Computed values

Formula & Space group & Case & Method & Remark & Mean atomic volume [Å^3/atom] & observed \\
\hline
rhombohedral Sb & - & -1% biaxial strain in the (0001) plane & PBE & - & 32.2 & unstrained Sb (R-3m): volume = 29.96 Å³/atom (4 K, diffraction) \\
Ba$_2$ScTaO$_6$ & P4/mmm & +1% biaxial strain in the (110) plane & PET-OMat-S (machine-learned potential) & - & 14.6 & - \\
high-temperature clinoenstatite (MgSiO$_3$) & C2/c & - & PET-OMat-S (machine-learned potential) & - & 11.2 & MgSiO3 (Pbca): volume = 10.42 Å³/atom (diffraction) \\
TiSnSi$_2$O$_8$ & P3 & P3 order with 100% unlike pairs & MACE-MPA-0 (machine-learned potential) & - & 19.8 & - \\
KSrWNbO6 & F-43m & - & PET-OMat-S (machine-learned potential) & - & 13.5 & - \\
In$_2$AlNAs$_2$ & P3m1 & - & PBEsol & - & 21.9 & - \\
Cr$_2$VWMn$_4$ & R-3m & +2.25% biaxial strain in the (0001) plane & PBEsol & - & 11.8 & - \\
Sr2TiSnO6 & P4/m & -2.25% biaxial strain in the (110) plane & rigid-ion Morse (force field) & doubtful & 12.4 & - \\
Zr$_2$VCN$_2$ & P-3m1 & - & PBE & doubtful & 11.3 & - \\
GeSi3 & C2/m & at 1 GPa & PBEsol & - & 20.5 & - \\
AlF3 & Pm-3m & - & PBEsol & - & 11.7 & AlF3 (R-3c): volume = 10.92 Å³/atom (diffraction) \\
TaCu & P4/mmm & - & PBE+rVV10L & - & 15.0 & - \\
LiAgMn2O4 & P2/m & spins alternating (100) planes & PBE & - & 11.2 & - \\
LaAgZn & P-6m2 & +1% uniaxial strain along [11-20] & PET-MAD-S 1.6 (machine-learned potential) & - & 23.5 & - \\
ZnTe & R3m & - & RPBE & - & 32.1 & ZnTe (F-43m): volume = 28.22 Å³/atom (diffraction) \\
ScInSi$_2$O$_7$ & C2/c & - & SevenNet-0 (machine-learned potential) & - & 12.1 & - \\
Mg$_2$SbTe$_2$ & P6$_3$/mmc & - & r2SCAN+D3(BJ) & - & 27.9 & - \\
ZrSiS & P4/nmm & +2.4% biaxial strain in the (001) plane & PBEsol & - & 17.1 & unstrained ZrSiS (P4/nmm): volume = 16.86 Å³/atom (diffraction) \\
LaYTa$_2$O$_8$ & P2 & - & LDA & - & 12.5 & - \\
Ni$_2$AgInBi & P3m1 & - & PBEsol & - & 17.7 & - \\
Mn2Fe2N & Cmmm & -0.75% uniaxial strain along [001] & PBEsol & - & 10.0 & - \\
Ga5AlN5P & Cm & - & r2SCAN+rVV10 & - & 12.5 & - \\
ordered Ta$_{0.25}$Nb$_{0.75}$N & Pmm2 & - & PBE & - & 11.0 & - \\
Fe$_2$Pt$_3$Co$_3$ & P4mm & - & PBEsol & - & 12.5 & - \\